DFT results

| compound | space group | system | functional | remark | result | observed |
|---|---|---|---|---|---|---|
| Au3In2 | P-3m1, no. 164 | +1% isotropic strain within the (0001) plane | PBE+D3 | - | N(E) within ~0.2 eV of E_F 0.293 states/eV per atom | - |
| B1-molybdenum mononitride | Fm-3m, no. 225 | - | LAK | - | N(E) within ~0.2 eV of E_F 0.815 states/eV per atom; average Fermi velocity 6.072 10⁵ m/s | - |
| Cu12As4S13 | I-43m | +2% biaxial strain in the (001) plane | PBEsol | - | ρ 4.777 g/cm^3; nearest-neighbor distance averaged over all atoms 2.236 Å; shortest Cu nearest-neighbour distance 2.200 Å; longest Cu bond length in the first coordination shell 2.280 Å; strain perpendicular to the (001) plane -2.566 % | unstrained Cu12As4S13 (tetrahedrite, I-43m): density 4.642 g/cm³ (298 K, X-ray diffraction) |
| galena (lead monosulfide) | Fm-3m, no. 225 | - | LDA | - | bulk elastic modulus 65 GPa | bulk modulus 62 GPa (cubic, polycrystal, 293 K) |
| Ni2PtPd | I4/mmm | - | r2SCAN+rVV10 | - | net spin moment 0.62 μ_B/atom | - |
| CoPdSi2 | P21, no. 4 | - | r2SCAN | - | mean atomic volume 12.2 Å³/atom | - |
| AlO8ScTa2 | I-4, no. 82 | - | PBE | doubtful | harmonic mean of the directional hole effective masses 1.488 mₑ | - |
| CuH2KO2 | C2, no. 5 | - | HSE06 | - | theoretical bandgap energy 4.10 eV | - |
| Ge2V2Te5 | P-3m1 | P-3m1 order with 43% unlike pairs | r2SCAN+rVV10 | doubtful: it includes the strain energy of another functional's geometry | configurational energy relative to the ordered P-3m1 structure containing 29% unlike pairs -25.60 meV atom⁻¹ | - |
| Al2CoNi | R3m, no. 160 | - | PBE | - | (ρλ)_avg over directions 9.059 10⁻¹⁶ Ω m²; in-plane ρλ product 8.489 10⁻¹⁶ Ω m²; out-of-plane (c-axis) ρλ product 10.47 10⁻¹⁶ Ω m² | - |
| Bi2Se3 | Pnma | - | PBEsol | - | electron effective mass m* 0.27 mₑ | Bi2Se3 (R-3m): electron mass 0.155 m_e |
| InB5As6 | Amm2 | at 3 GPa | LDA | - | N(E) within ~0.4 eV of E_F 0.119 states/eV per atom | - |
| MgZn5STe5 | P3m1 | - | rev-vdW-DF2 | doubtful: it includes the strain energy of another functional's geometry | formation energy from the elements -0.52 eV atom⁻¹ | - |
| CdIn2Mg2O8Si | Cm, no. 8 | (001) biaxial strain, ε_∥ = +1.6%, ε_⊥ = 0 | PBE | - | theoretical minimum vertical band gap 1.319 eV | - |
| quartz-type germanium(IV) oxide | - | uniaxial [1-100] strain of +0.75% | SevenNet-0 (machine-learned potential) | - | energy relative to the unstrained structure 0.119 meV atom⁻¹; uniaxial stress (+ tensile, − compressive) 0.353 GPa | - |
| Te4TiW | P-6m2, no. 187 | - | optB88-vdW | - | N(E) within ~0.2 eV of E_F 0.263 states/eV per atom | - |
| Li16Sb2N8O | R-3 | at 9 GPa | WC | - | theoretical minimum vertical band gap 2.712 eV | - |
| AlGaSb2 | R3m, no. 160 | - | PBEsol | - | Hill shear modulus 30.03 GPa; Young's modulus (Voigt–Reuss–Hill average) 75.71 GPa; C11 97.87 GPa; C12 32.75 GPa; C13 27.27 GPa | - |
| karrooite (MgTi2O5) | Cmcm | - | PBE | doubtful | electron effective mass m* 1.85 mₑ | - |
| Au5Pd3 | P4mm, no. 99 | - | PBE | - | formation energy from the elements -0.06 eV atom⁻¹ | - |
| cubic zinc monosulfide | - | - | GW (G₀W₀@LDA) | - | theoretical bandgap energy 3.39 eV | band gap 3.7 eV (295 K, optical transmission) |
| cubic perovskite CsF3Hg | Pm-3m, no. 221 | - | HSE06@PBE | - | theoretical minimum vertical band gap 5.038 eV | - |
| Ti3Ru5RhAl3 | P4mm | +4.5% uniaxial strain along [100] | revPBE | - | N(E) within ~0.4 eV of E_F 0.462 states/eV per atom | - |
| Ce3In | Pm-3m, no. 221 | +1.5% isotropic strain within the (110) plane | WC | - | net spin moment 0.55 μ_B/atom | - |